First-principles data

Within r2SCAN meta-GGA, CaH₆RuY in F4̄3m, no. 216 is found to have a cell volume per atom of 10.1 Å3/atom.
Within r2SCAN meta-GGA, Ge₆Y₅ in Cmmm, no. 65 is found to have a crystallographic density D_x of 5.95 g/cm³, a decomposition energy (negative if stable) of 45 meV atom⁻¹, a cohesive energy per atom of 4.85 eV/atom and a density of states at the Fermi level of 0.38 per eV per atom.
AsF₆NaRb₂ in Fm3̄m, no. 225 was studied in r2SCAN meta-GGA, where its net magnetic moment μ equals 0.00 μ_B/atom.
Within r2SCAN meta-GGA, LiMoO₆V(001) in Cm, no. 8 (remark: may be polar) is found to have a surface energy σ of 0.45 J/m2.
alpha-AgGaO₂ in R3̄m, no. 166 was studied in a learned potential, quasi-harmonic to first order, on a structure that the potential relaxed and DFT didn't, where its MLIP-predicted CLTE at room temperature, averaged over the three axes equals 7.7 ppm/K, its MLIP-predicted mean CLTE, 300 K to 1000 K equals 9.1 ppm/K, its MLIP-predicted mode-averaged Gruneisen parameter at room temperature equals 1.32, its thermal pressure coefficient at room temperature from a machine-learning potential equals 3.61 MPa/K, its MLIP-predicted coefficient of thermal expansion α_a at room temperature equals 9.5 ppm/K and its α_b (300 K, MLIP) equals 9.5 ppm/K.
Within r²SCAN+rVV10, zinc-blende BeTe is found to have a bulk modulus of 61 GPa. Measurements on it find a bulk modulus of 66.8 GPa (zinc blende (B3), powder, 300 K).
Within HSE06 hybrid DFT, perovskite CrO₃Tl is found to have a computed minimum direct band gap of 1.61 eV.
CdP₂Sn chalcopyrite was studied in a photovoltaic cell's simulation (drift-diffusion, with HSE06's gap and AMSET on r²SCAN's bands), where its η_cell under solar irradiation equals 16.2 %, its fill factor (FF) under sunlight equals 74 %, its I_sc per watt of incident sunlight equals 384 mA/W and its open-circuit voltage under solar illumination equals 0.57 V.
α-PbO2-type F₂Zn was studied in r2SCAN meta-GGA, where its bulk modulus equals 110 GPa. Experimentally, F2Zn (rutile, P42/mnm) has a bulk modulus of 109.57 GPa (298 K, isothermal, Hill average of single-crystal constants, ultrasonic pulse).
Within r²SCANh, BaCdS₂ in Pnma, no. 62 is found to have a net magnetic moment μ of 0.00 μ_B/atom.
Within rev-vdW-DF2, PtTe₂Th in P3m1, no. 156 is found to have a cell volume per atom of 31.4 Å3/atom.
FKS₂Zr in P2₁/m, no. 11 was studied in diffusion Monte Carlo on cohesion (with LDA's fixed nodes, against r²SCAN+rVV10), where its cohesive energy correction ΔE_coh from diffusion quantum Monte Carlo equals -0.15 eV/atom.
Within r2SCAN meta-GGA, Rh₈Ti(110) in I4/mmm, no. 139 is found to have a surface energy σ of 2.41 J/m2.
β-FeMoO₄ was studied in r²SCAN+U+rVV10, where its net magnetic moment μ equals 0.00 μ_B/atom.
BaPdS₂ in Cmcm, no. 63 was studied in r2SCAN meta-GGA, where its B_0 equals 45 GPa, its modulus of rigidity (G) equals 19 GPa and its Young's modulus equals 50.2 GPa.
Ruddlesden-Popper Al₂La₂O₇Sr was studied in r²SCAN+rVV10, where its bulk modulus equals 181 GPa. Experimentally, it has a bulk modulus of 137 GPa.
Within DFT (PBEsol), KO3 in I4/mcm is found to have a μ_0M (PBEsol) of 0.00 T.
C14 Fe₂Sc in P6₃/mmc, no. 194 was studied in r2SCAN meta-GGA, where its net magnetic moment μ equals 1.14 μ_B/atom. When it is measured, the net moment is 0.967 μB/atom (at 4.2 K, by magnetometry).
Within r2SCAN meta-GGA, Sb₂Se₂Te in C2/m, no. 12 is found to have a computed minimum direct band gap of 0.74 eV.
Within r²SCAN+rVV10, CaHgTe₄Zn₂ in I4̄2m, no. 121 is found to have a net magnetic moment μ of 0.00 μ_B/atom.
CaMgPd in Pnma was studied in r2SCAN meta-GGA, where its cell volume per atom equals 22.4 Å3/atom.
The (210) surface of Rb2NaScF6 in Fm-3m was studied in r2SCAN meta-GGA, where its surface energy σ equals 0.52 J/m2.
B2 ScRu in Pm-3m was studied in revTPSS, where its cell volume per atom equals 16.1 Å3/atom. Experiment gives it a volume of 16.43 Å³/atom (diffraction).
CrF₃ in Imma, no. 74 was studied in a study of an altermagnet's splitting in HSE06 (with r²SCAN+U's k-mesh correction) (remark: from a coarse k-mesh), where its mean AM spin splitting at the HSE06 level equals 0.014 eV.
La2Ir5B4 in Fmmm was studied in r2SCAN meta-GGA, where its modulus of rigidity (G) equals 120 GPa and its Young's modulus equals 304 GPa.
BeOsW in Ima2, no. 46 was studied in r2SCAN meta-GGA, where its enthalpy of formation equals -0.24 eV/atom.
GeSmTi in I4/mmm, no. 139 was studied in r2SCAN meta-GGA, where its crystallographic density D_x equals 6.80 g/cm³ and its density of states at the Fermi level equals 0.41 per eV per atom.
Within HSE06 hybrid DFT, GeSi₃ in P4̄m2, no. 115 is found to have an enthalpy of formation of 0.01 eV/atom.
The (01-11) surface of CoV2F9 in P-3m1 was studied in r2SCAN meta-GGA, where its surface energy σ equals 0.34 J/m2.
Within HSE06 hybrid DFT, GaAsS3 in Cmc21 is found to have a computed minimum direct band gap of 2.19 eV.
Bi₁₄O₂₄S in Cm, no. 8 was studied in r²SCAN+rVV10, where its enthalpy of formation equals -1.40 eV/atom.
Within r²SCAN+U, Mg₃O₄V in P2/c, no. 13 is found to have a crystallographic density D_x of 4.11 g/cm³ and a decomposition energy (negative if stable) of 4 meV atom⁻¹.